At the PBEsol level, trigonal Ce2O2S (P-3m1) ((0001) in-plane biaxial strain of +1%) shows a lattice constant a of 3.946 Å, a lattice constant c of 6.633 Å, a density of 6.392 g/cm³, a mean distance to the nearest neighbour of 2.442 Å, a shortest distance from S to its first shell of neighbours of 2.936 Å and a longest distance from S to its first shell of neighbours of 2.936 Å. When unstrained Ce2O2S (Ce2O2S type, P-3m1) is measured, a = 4.01, c = 6.83 Å. When unstrained Ce2O2S (P-3m1) is measured, the density is 5990 kg/m³. At the HSE06 level, triclinic ordered Zn0.8Hg0.2Se0.2Te0.8 (P1) ((001) in-plane biaxial strain of +2.4%) shows a lattice constant a of 6.288 Å, a lattice constant b of 7.681 Å, a lattice constant c of 7.411 Å, a density of 5.896 g/cm³, a mean distance to the nearest neighbour of 2.613 Å and a shortest distance from Te to its first shell of neighbours of 2.662 Å. At the r2SCAN level, hexagonal Cd3Ag3Mg2 (P-6m2) (ε_[1-100] = +0.8%, uniaxial) shows a lattice constant a of 6.070 Å, a lattice constant c of 4.784 Å, a density of 7.757 g/cm³, a mean distance to the nearest neighbour of 2.957 Å, a shortest distance from Mg to its first shell of neighbours of 2.949 Å and a longest distance from Mg to its first shell of neighbours of 3.040 Å. According to PBEsol, PdNi6Au3Sn2 (P-3m1) has a lattice constant a of 4.269 Å, a lattice constant c of 10.50 Å, a density of 12.89 g/cm³ and a mean distance to the nearest neighbour of 2.582 Å. According to HSE06, tetragonal Ti3Ca4O10 (I4/mmm) (at 5 GPa) has a lattice constant a of 3.807 Å, a lattice constant c of 26.91 Å, a density of 3.951 g/cm³, a mean distance to the nearest neighbour of 2.031 Å, a shortest distance from Ti to its first shell of neighbours of 1.902 Å and a longest distance from Ti to its first shell of neighbours of 1.949 Å. At the r2SCAN level, Cu3AsS4 (I-42m) (at 6 GPa) shows a lattice constant a of 5.149 Å, a lattice constant c of 10.26 Å, a density of 4.810 g/cm³, a mean distance to the nearest neighbour of 2.222 Å, a shortest distance from S to its first shell of neighbours of 2.217 Å and a longest distance from S to its first shell of neighbours of 2.247 Å. Experimentally, Cu3AsS4 (luzonite, I-42m) at ambient pressure has a = 5.332 Å and a density of 4.478 g/cm³ (X-ray density). According to HSE06, tetragonal Bi2Ba4S (I4/mmm) (at 4.5 GPa) has a lattice constant a of 5.593 Å, a lattice constant c of 17.71 Å, a density of 5.990 g/cm³, a mean distance to the nearest neighbour of 3.056 Å, a shortest distance from Bi to its first shell of neighbours of 3.357 Å and a longest distance from Bi to its first shell of neighbours of 4.033 Å. At the r2SCAN level, tetragonal Rh2YB2C (I4/mmm) shows a lattice constant a of 3.768 Å, a lattice constant c of 10.35 Å, a density of 7.422 g/cm³, a mean distance to the nearest neighbour of 1.917 Å, a shortest distance from Rh to its first shell of neighbours of 2.178 Å and a longest distance from Rh to its first shell of neighbours of 2.178 Å. At the r2SCAN+D3(BJ) level, monoclinic mercurous sulfate (P2/c) shows a lattice constant a of 6.337 Å, a lattice constant b of 4.390 Å, a lattice constant c of 8.365 Å, a density of 7.104 g/cm³, a mean distance to the nearest neighbour of 1.688 Å and a β of the conventional cell of 92.40 °. Measurements on it find a = 6.277, b = 4.429, c = 8.36 Å (single crystal, 295 K, single-crystal X-ray diffraction, on the paper's own axes). At the r2SCAN level, IrPtGe2Si2 (R-3m) (-1.2% biaxial strain in the (0001) plane) shows a lattice constant a of 4.065 Å, a lattice constant c of 20.68 Å, a density of 9.913 g/cm³, a mean distance to the nearest neighbour of 2.515 Å, a shortest distance from Ge to its first shell of neighbours of 2.509 Å and a longest distance from Ge to its first shell of neighbours of 2.557 Å. At the PBEsol level, tetragonal ZnPt2Fe (P4/mmm) ((001) in-plane biaxial strain of -1.2%) shows a lattice constant a of 2.736 Å, a lattice constant c of 7.265 Å, a density of 15.62 g/cm³, a mean distance to the nearest neighbour of 2.643 Å, a shortest distance from Zn to its first shell of neighbours of 2.674 Å and a longest distance from Zn to its first shell of neighbours of 2.736 Å. According to r2SCAN, monoclinic cobalt digermanide (C2/m) ((001) in-plane biaxial strain of +3%) has a lattice constant a of 8.566 Å, a lattice constant b of 3.498 Å, a lattice constant c of 6.910 Å, a density of 7.672 g/cm³, a mean distance to the nearest neighbour of 2.428 Å and a shortest distance from Co to its first shell of neighbours of 2.388 Å. In the lab, unstrained CoGe2 (face-centered orthorhombic) shows a density of 7.5 g/cm³.